rock-salt GaAs, using the GaP cell parameters by HSEsol+SOC -> calculated band-gap energy 0.0 eV [measured: unstrained GaAs (zincblende, F-43m): band gap 1.42 eV (297 K, earlier measurement quoted from literature)]
TaCoNi (Cmcm) by MACE-MPA-0 (machine-learned potential) -> E$_{form}$ -0.3 eV/atom
L12 ZrPt3 (Pm-3m) by GGA-PBEsol -> average volume per atom 16 Å³ per atom [measured: volume 15.88 Å³/atom (diffraction)]
Cd4ZnS5 (I-4m2), -2.4% biaxial strain in the (001) plane by HSE -> calculated band-gap energy 2.2 eV